VTaC2 in P4/mmm | AM05 | bulk modulus K: 331 GPa
AlBNAs in P-6m2 | PET-OMat-S+D3(BJ) (machine-learned potential) | bulk modulus K: 74 GPa
MgCdTe2 in R3m | DFT-PBE | bulk modulus K: 35 GPa
IrPtNiAl3 in P4mm, no. 99 | MACE-MPA-0 (machine-learned potential) | bulk modulus K: 207 GPa
TaNb2MoCo8 in P-4m2, no. 115 | MACE-MPA-0 (machine-learned potential) | bulk modulus K: 231 GPa
rocksalt lanthanum mononitride in Fm-3m, no. 225 | DFT-PBEsol | bulk modulus K: 129 GPa [expt.: bulk modulus = 135.5 GPa (powder, high-pressure XRD)]
TaTiSi2 in R-3m, no. 166 | MACE-MPA-0 (machine-learned potential) | bulk modulus K: 125 GPa
In4AlP4As in Cm, no. 8 | SevenNet-0 (machine-learned potential) | bulk modulus K: 59 GPa